DFT results

formula; symmetry; system; functional; result; lab value
vacancy-ordered double perovskite cesium tellurium chloride; Fm-3m, #225; -2% biaxial strain parallel to (001); GGA-PBEsol; mean atomic volume 30.9 Å^3/atom; unstrained Cs2TeCl6 (Fm-3m): volume = 31.69 Å³/atom (diffraction)
sodium germanate (Na2GeO3); Cmc21, #36; +1.5% biaxial strain parallel to (001); HSE06@PBE; calculated Eg 4.77 eV; -